{"compound": "51R-SiC", "space_group": "R3m", "system": "+2.4% uniaxial strain along [0001]", "method": "PBEsol", "remark": "doubtful", "mean electron effective mass [m_e]": 0.50, "experiment": "unstrained SiC (phase not stated): electron mass 0.6 m_e (mean value)"}
{"compound": "Ti2AlC MAX phase", "space_group": "P6_3/mmc", "system": "under biaxial strain of +3% in the (10-10) plane", "method": "PBEsol", "density of states within about 0.2 eV of the Fermi level [states/eV per atom]": 0.350, "energy relative to the unstrained cell [meV/atom]": 24.40, "mean in-plane stress, positive in tension [GPa]": 8.991}
{"compound": "C18H8N4Te2", "space_group": "C2/m", "method": "r2SCAN+D3(BJ)", "lattice constant a [Å]": 11.06, "lattice constant b [Å]": 18.93, "lattice constant c [Å]": 3.346, "density [g/cm³]": 2.558, "mean distance to the nearest neighbour [Å]": 1.272, "β of the conventional cell [°]": 97.12}
{"compound": "gamma-palladous chloride", "method": "LDA", "computed band gap [eV]": 0.4}
{"compound": "α-strontium metasilicate", "space_group": "C2/c", "system": "under biaxial strain of -0.5% in the (010) plane", "method": "rigid-ion Morse (force field)", "volume [Å³/atom]": 15, "experiment": "unstrained SrSiO3 (C2/c): volume 14.92 Å³/atom (293 K, diffraction)"}
{"compound": "Ag2CoSiTe4", "space_group": "I-42m", "method": "r2SCAN", "lattice constant a [Å]": 6.034, "lattice constant c [Å]": 12.85, "density [g/cm³]": 5.772, "mean distance to the nearest neighbour [Å]": 2.616, "shortest distance from Si to its first shell of neighbours [Å]": 2.558, "longest distance from Si to its first shell of neighbours [Å]": 2.558}
{"compound": "lead monosulfide (PbS)", "space_group": "I4/mmm", "method": "r2SCAN", "volume [Å³/atom]": 27, "experiment": "PbS (Fm-3m): volume 25.91 Å³/atom (150 K, diffraction)"}
{"compound": "Au4MnTe4", "space_group": "I-42m", "method": "PBEsol+SOC", "net magnetic moment [μB/atom]": 0.4}
{"compound": "MnSi6", "space_group": "Cmcm", "method": "PET-OMat-S (machine-learned potential)", "volume [Å³/atom]": 14}
{"compound": "SrCuMnGe2", "space_group": "I-4m2", "method": "r2SCAN", "remark": "without LO-TO splitting", "highest zone-center phonon frequency [cm-1]": 236}
{"compound": "PdAuIn4", "space_group": "P4/mmm", "method": "PBEsol", "remark": "without LO-TO splitting", "highest zone-center phonon frequency [cm-1]": 166}
{"compound": "BaPdRhGe2", "space_group": "F222", "system": "F222 atomic arrangement", "method": "PBEsol", "volume [Å³/atom]": 21}
{"compound": "CuGeF4", "space_group": "C2/c", "system": "in the MnGeF4 lattice", "method": "HSE06", "remark": "doubtful", "mean electron effective mass [m_e]": 3.04}
{"compound": "Sc2OsPd", "space_group": "P4/mmm", "method": "HSE06", "density of states within about 0.2 eV of the Fermi level [states/eV per atom]": 0.218, "shear modulus (Hill average) [GPa]": 70.67, "Young's modulus (Hill average) [GPa]": 181.7, "elastic constant C11 [GPa]": 265.1, "elastic constant C12 [GPa]": 90.90, "elastic constant C13 [GPa]": 86.33}
{"compound": "rubidium monouranate (Rb2UO4)", "space_group": "I4/mmm", "method": "r2SCAN", "volume [Å³/atom]": 19}
{"compound": "Pb4Sn3S7", "space_group": "R3m", "method": "HSE06", "computed band gap [eV]": 0.3}
{"compound": "Cu6PNbS8", "space_group": "P-4m2", "method": "SevenNet-l3i5 (machine-learned potential)", "elastic constant C44 [GPa]": 10.83, "Poisson's ratio (Hill average)": 0.312, "longitudinal speed of sound in a polycrystal [km/s]": 3.528, "transverse speed of sound in a polycrystal [km/s]": 1.842, "elastic Debye temperature [K]": 219.3}
{"compound": "FeIr2Rh", "space_group": "I-4m2", "method": "HISS", "computed band gap [eV]": 0.0}
{"compound": "Sr2Ag2TiSe5", "space_group": "C2/m", "method": "PBEsol", "volume [Å³/atom]": 23}
{"compound": "ordered Hf0.75Zr0.25O2", "space_group": "I-42m", "system": "+2% biaxial strain parallel to (001), zero out-of-plane strain", "method": "PBEsol", "mean electron effective mass [m_e]": 0.79}
{"compound": "B3 beryllium telluride", "system": "uniaxial strain ∥ [110]: +2.4%", "method": "r2SCAN", "volume [Å³/atom]": 23}
{"compound": "FeCd2Al3Ga3", "space_group": "P-62m", "method": "MACE-MPA-0 (machine-learned potential)", "elastic constant C11 [GPa]": 45.98, "elastic constant C12 [GPa]": 75.93, "elastic constant C13 [GPa]": 35.07, "elastic constant C33 [GPa]": 55.03, "elastic constant C44 [GPa]": -0.74}
{"compound": "Ta3Nb2CN4", "space_group": "P3m1", "method": "r2SCAN+SOC", "density of states within about 0.2 eV of the Fermi level [states/eV per atom]": 0.293}
{"compound": "LaSn2NbO6", "space_group": "R-3", "method": "LAK", "computed band gap [eV]": 2.5}